monoclinic Mn$_{5}$B$_{2}$ (space group C2/c), under uniaxial strain of +1% in the [010] direction | DFT-r2SCAN | net magnetization: 2.20 Bohr magnetons per atom
hexagonal LuNi$_{5}$ (space group P6/mmm) | BEEF-vdW | net magnetization: 0.26 Bohr magnetons per atom
Ru7Co (space group R-3m) | BEEF-vdW | net magnetization: 0.29 Bohr magnetons per atom
triclinic CuFeBr$_{2}$I$_{2}$ (space group P1), -1% biaxial strain parallel to (010) | DFT-PBEsol | net magnetization: 0.00 Bohr magnetons per atom
trigonal Cr$_{4}$Ge$_{2}$CN (space group P-3m1), FM spin arrangement | DFT-r2SCAN | net magnetization: 1.19 Bohr magnetons per atom
tetragonal CoIr$_{4}$Fe$_{3}$ (space group I4/mmm) | rev-vdW-DF2 | net magnetization: 0.74 Bohr magnetons per atom
Hf2CoIn (space group P4/mmm), spins alternating (001) planes | DFT-HSE06 | net magnetization: 0.00 Bohr magnetons per atom
SrCrF6 (space group R-3m) | LDA+SOC | net magnetization: 0.25 Bohr magnetons per atom
tetragonal EuNiGe$_{3}$ (space group I4mm) | rSCAN | net magnetization: 1.35 Bohr magnetons per atom; vs measured: saturation moment per atom 1.4 μB (BaNiSn3-type tetragonal, single crystal, in a saturating field, 1.8 K, single-crystal magnetisation)
monoclinic Rb$_{2}$NiPbO$_{4}$ (space group P2/m) | DFT-PBEsol | net magnetization: 0.25 Bohr magnetons per atom
cubic MoTlF$_{6}$ (space group Fm-3m) | DFT-HSE06 | net magnetization: 0.12 Bohr magnetons per atom
hexagonal KPuCO$_{5}$ (space group P6$_{3}$/mmc) | LDA+U | net magnetization: 0.38 Bohr magnetons per atom
trigonal V$_{3}$Se$_{2}$Te$_{4}$ (space group P3m1) | rev-vdW-DF2 | net magnetization: 0.28 Bohr magnetons per atom
MnFeZrGe₂ (space group No. 119), (110) biaxial strain, ε = +3% | DFT-PBEsol | net magnetization: 0.78 Bohr magnetons per atom
CeInOSe2 (space group P4/nmm) | r2SCAN+SOC | net magnetization: 0.11 Bohr magnetons per atom
orthorhombic ScMnAl (space group Imma) | DFT-PBEsol | net magnetization: 0.00 Bohr magnetons per atom